First-principles data

tetragonal FeCo2InN (iron cobalt indium nitride) (No. 123) / PET-OMat-S (machine-learned potential) / mean atomic volume 11.4 Å3/atom
orthorhombic Hf3GeO (No. 63), -1.2% strain applied along the [100] axis / r2SCAN / mean atomic volume 15.9 Å3/atom
alpha-MoGe2 / r2SCAN / mean atomic volume 15.7 Å3/atom [lab value: volume 15.65 Å³/atom (diffraction)]
CuAu-type CuInS2, +0.5% strain applied along the [110] axis / rMS-RPBEl / mean atomic volume 21.7 Å3/atom [lab value: unstrained CuInS2 (I-42d): volume 21.20 Å³/atom (diffraction)]